When AlGa$_5$N$_4$P$_2$ (No. 8) (biaxially strained by -1% in the (001) plane) is calculated with MS2 (remark: doubtful: the gap is so narrow that the bands may be crossed or inverted), the calculated smallest direct gap is 0.088 eV.
We ran PBEsol on Al$_2$PAs (No. 160) (biaxially strained by -0.5% in the (0001) plane) and found that its volume is 21.5 Å³ per atom.
When ZrTi2Ta2N5 (R3m) is calculated with WC, the calculated band gap is 0.00 eV.
When HfAl$_2$BaO$_6$ (No. 123) is calculated with MACE-MPA-0+D3(BJ) (machine-learned potential), the energy of formation is -3.08 eV per atom.
We ran GFN1-xTB (tight binding) on InGa4AlN6 (Cm) and found that its lowest optical phonon at the zone centre (negative if imaginary) is 69.47 cm⁻¹.
We ran PBE on HfMoN2 (P-6m2) (+4.5% shear strain between [11-20] and [1-100]) and found that its calculated band gap is 0.00 eV.
When TaP$_4$ (No. 123) is calculated with PBE (remark: doubtful), the density of states within about 0.4 eV of the Fermi level is 0.370 states/eV per atom.
When TiP (No. 194) is calculated with PBEsol (remark: doubtful: it includes the strain energy of another functional's geometry), the energy of formation is -1.27 eV per atom. In experiments on TiP (P63/mmc), the formation enthalpy is -283 kJ/mol (hexagonal, 298 K).
We ran WC on ZrN (No. 194) (biaxially strained by +1.6% in the (0001) plane) (remark: doubtful) and found that its mean Fermi velocity is 4.637 10⁵ m/s.
When Cu$_4$LiPAs$_2$ (No. 123) is calculated with PBEsol, the volume is 18.9 Å³ per atom.
When NbScO$_4$ (No. 115) is calculated with PBEsol, the calculated band gap is 1.82 eV. In experiments on NbScO4 (P2/c), the optical gap is 4.8 eV (from a fit with excitons, not a Tauc plot, at room temperature, by diffuse reflectance, on a powder).
When Pt$_3$FeCo$_4$ (No. 139) (biaxially strained by +1% in the (001) plane) is calculated with PBEsol, the volume is 12.6 Å³ per atom.
We ran SevenNet-l3i5+D3(BJ) (machine-learned potential) on CdNaBO$_3$ (No. 15) and found that its energy of formation is -1.84 eV per atom.
We ran PBE on Al$_3$N$_2$P (No. 156) (remark: without LO-TO splitting) and found that its top optical phonon is 689 cm⁻¹.
When RuNbSi (No. 216) is calculated with PBEsol, the density of states within about 0.2 eV of the Fermi level is 1.183 states/eV per atom, the mean Fermi velocity is 3.217 10⁵ m/s, the Drude plasma energy (mean over directions) is 4.875 eV, the resistivity times mean free path, ρλ (mean over directions) is 7.574 10⁻¹⁶ Ω m², the shear modulus (Hill average) is 55.18 GPa and the Young's modulus (Hill average) is 151.5 GPa.
We ran r2SCAN on SiC (No. 194) and found that its density of states within about 0.2 eV of the Fermi level is 0.080 states/eV per atom and its energy relative to the P63mc structure is 864.5 meV/atom.
We ran PBE+D4 on AuInTe2 (P-6m2) (at 1 GPa) and found that its volume is 32.4 Å³ per atom.
When AlB$_3$As$_4$ (No. 44) is calculated with MACE-MPA-0 (machine-learned potential) (remark: doubtful: it includes the strain energy of another functional's geometry), the energy of formation is 0.53 eV per atom.
We ran LDA on TaMg$_{14}$Ca (No. 187) and found that its energy of formation is 0.12 eV per atom.
We ran SCAN on AlGaCu$_2$O$_4$ (No. 164) and found that its calculated smallest direct gap is 2.616 eV.
When Mn3Ni2AgP3 (Amm2) (+1.6% biaxial strain in the (001) plane, other dimensions held) is calculated with LDA, the density of states within about 0.2 eV of the Fermi level is 0.697 states/eV per atom, the spin polarisation near the Fermi level is -31.65 % and the largest spin moment on one atom is 2.304 μB.
We ran r2SCAN on BaAl4 (I4/mmm) (at 2 GPa) and found that its volume is 22.8 Å³ per atom.
When GeSi$_9$C$_2$ (No. 8) (biaxially strained by +3% in the (010) plane, cell otherwise fixed) is calculated with PET-OMAD-S (machine-learned potential), the energy relative to the unstrained cell is 24.15 meV/atom and the mean in-plane stress, positive in tension is 7.333 GPa.
We ran HSEsol on TiSi$_3$Ge$_4$ (No. 215) and found that its calculated band gap is 1.11 eV.
When a freestanding sheet of C is calculated with PBE (remark: without LO-TO splitting), the top optical phonon is 1564 cm⁻¹.
When L10 FePt (P4/mmm) is calculated with WC, the volume is 13.6 Å³ per atom. As measured, it has a volume of 13.70 Å³/atom (diffraction).
We ran SevenNet-0 (machine-learned potential) on TaSbO$_5$ (No. 107) and found that its energy of formation is -1.97 eV per atom.
We ran PBE on AlCr$_2$B$_2$ (No. 65) and found that its Drude plasma energy (mean over directions) is 3.475 eV and its resistivity times mean free path, ρλ (mean over directions) is 12.72 10⁻¹⁶ Ω m².
When MoCuCsS$_4$ (No. 216) is calculated with PBEsol, the energy of formation is -0.56 eV per atom.
When InSc$_3$N$_4$ (No. 139) is calculated with AM05, the calculated band gap is 0.52 eV.
When CoRuSi$_2$ (No. 4) is calculated with LDA, the net moment is 0.00 μB per atom.
When VTiO$_4$ (No. 14) is calculated with r2SCAN (remark: doubtful), the density of states within about 0.4 eV of the Fermi level is 0.331 states/eV per atom and the spin polarisation near the Fermi level is 98.03 %.